Simulation summary

1. NbW2S3Te3 (Cm): r2SCAN+D3(BJ) mean atomic volume 22.6 Å3/atom
2. VCrGaC (P3m1), P3m1 chemical order, 17% hetero-pairs: GGA-PBEsol mean atomic volume 11.2 Å3/atom
3. WFe3Si2 (P4/mmm): PET-OMAD-S (machine-learned potential) mean atomic volume 11.1 Å3/atom
4. PtCoAl (P-62m): MACE-MPA-0 (machine-learned potential) mean atomic volume 13.6 Å3/atom
5. Y4Rh2Co2BC (I4/mmm), uniaxial strain ε = -1% along [001]: HSE (remark: doubtful) mean atomic volume 17.9 Å3/atom
6. manganese disulfide (Fd-3m): MACE-MPA-0 (machine-learned potential) mean atomic volume 18.8 Å3/atom; vs experiment: MnS2 (Pa-3): volume 18.76 Å³/atom (diffraction)
7. GeMg4O5 (I4/mmm), at 5 GPa: MACE-MPA-0 (machine-learned potential) mean atomic volume 10.4 Å3/atom
8. Ba3Sc4O9 (R-3): rigid-ion Morse (force field) mean atomic volume 14.6 Å3/atom
9. ZrS5 (Cmcm): rev-vdW-DF2 mean atomic volume 22.1 Å3/atom
10. boron antimonide (P42/mnm): PBEsol+D3(BJ) mean atomic volume 18.4 Å3/atom
11. Al3Y3AgCuIn (P-6): r²SCAN mean atomic volume 21.1 Å3/atom
12. lithium nitride (P6/mmm), (0001) biaxial strain, ε = +2%: GGA-PBEsol mean atomic volume 11.2 Å3/atom; vs experiment: unstrained Li3N (P6/mmm): volume 11.36 Å³/atom (diffraction)